C<sub>2</sub>H<sub>5</sub>Cl (P2<sub>1</sub>/c, No. 14), under 2 GPa pressure / HSE06+D3(BJ) / volume 9 Å³/atom [measured: C2H5Cl (P21/c) at ambient pressure: volume = 10.85 Å³/atom (100 K, diffraction)]
CaRhO (P42/mmc) / PBEsol / lowest optical phonon at the zone centre (negative if imaginary) 74.77 cm⁻¹ / refractive index at 193 nm 1.848 / extinction coefficient at 193 nm 1.104
MgHg2Be2Te5 (I-4m2) / r2SCAN / volume 30 Å³/atom
Rb<sub>2</sub>LiScH<sub>6</sub> (Fm-3m, No. 225) / HSE06 / lowest optical phonon at the zone centre (negative if imaginary) 91.01 cm⁻¹
YScO3 (Pnma), +1.5% uniaxial strain along [100] / r2SCAN / longest distance from Sc to its first shell of neighbours 2.125 Å / mean transverse strain -0.488 %
TiCo<sub>2</sub>PtAl<sub>2</sub> (Amm2, No. 38) / PBEsol / volume 13 Å³/atom
Hg<sub>2</sub>Cd<sub>3</sub>Se<sub>3</sub>Te<sub>2</sub> (Cm, No. 8), in the Hg<sub>2</sub>Zn<sub>3</sub>Se<sub>3</sub>Te<sub>2</sub> lattice / HSE06 / theoretical smallest direct gap 0.933 eV
WPd<sub>2</sub>Cu (Fmmm, No. 69) / MACE-MPA-0 (machine-learned potential) / shear modulus (Hill average) 86.59 GPa / Young's modulus (Hill average) 228.3 GPa / elastic constant C11 267.9 GPa / elastic constant C12 190.5 GPa / elastic constant C13 162.0 GPa / elastic constant C33 324.2 GPa
PbNiPt<sub>2</sub>O<sub>6</sub> (Cmmm, No. 65) / MACE-MPA-0 (machine-learned potential) (remark: without LO-TO splitting) / highest zone-center phonon 632 cm-1
Ti<sub>6</sub>P<sub>2</sub>O (C2/m, No. 12) / PBEsol / volume 13 Å³/atom
C<sub>13</sub>H<sub>16</sub>Ru (P-1, No. 2), under 8 GPa pressure / r²SCAN+D3(BJ) (remark: without LO-TO splitting) / highest zone-center phonon 3292 cm-1
Ta<sub>2</sub>FeSi<sub>2</sub> (P4/mbm, No. 127) / mBJ / theoretical band gap 0.0 eV